How well do first-principles methods describe Sr2FeO3F (P4/nmm)?

### Lattice constant c
| source | value | notes |
|---|---|---|
| lab | 13.147 Å | diffraction |
| lab | 13.177 Å | - |
| lab | 13.168 Å | 293 K, diffraction |
| PBE | 13.34 Å | calculated |
| PBE+U | 13.27 Å | calculated |

### Lattice constant a
| source | value | notes |
|---|---|---|
| lab | 3.866 Å | - |
| lab | 3.854 Å | diffraction |
| lab | 3.864 Å | 293 K, diffraction |
| PBE | 3.873 Å | calculated |
| PBE+U | 3.909 Å | calculated |

### Volume
| source | value | notes |
|---|---|---|
| lab | 13.95 Å³/atom | diffraction |
| lab | 14.05 Å³/atom | 293 K, diffraction |
| r2SCAN | 13.94 Å³/atom | calculated |
| r2SCAN+U+rVV10 | 13.87 Å³/atom | calculated |
| r2SCAN+U | 14.03 Å³/atom | calculated |
| PBE | 14.22 Å³/atom | calculated |
| PBE+U | 14.48 Å³/atom | calculated |
| MACE-MPA-0 (machine-learned potential) | 14.63 Å³/atom | calculated |